With HSE06, we obtain for monoclinic MgCd3Zn2Te3Se3 (space group No. 8) a volume of 30 Å³ per atom.
With PBEsol, we obtain for hexagonal NbNi2 (space group No. 194) a volume of 13 Å³ per atom.
Calculations on cubic V2CrMn (space group No. 225) with r2SCAN yield a volume of 12 Å³ per atom.
With PET-OMat-S+D3(BJ) (machine-learned potential), we obtain for monoclinic ordered SnS0.5Se1.5 (space group No. 8) a volume of 25 Å³ per atom.
With r2SCAN, we obtain for tetragonal BaSr3CaZn (space group No. 139) a volume of 46 Å³ per atom.
Calculations on TaIrNiZn (space group I-4m2) with PBEsol yield a volume of 14 Å³ per atom.
Calculations on ilmenite-type ZnSiO3 with PBEsol yield a volume of 9 Å³ per atom. As measured, ZnSiO3 (C2/c) has a volume of 11.05 Å³/atom (diffraction).
Calculations on monoclinic ordered Sb2PTe0.5S1.5 (space group No. 8) with r²SCAN+D3(BJ) yield a volume of 25 Å³ per atom.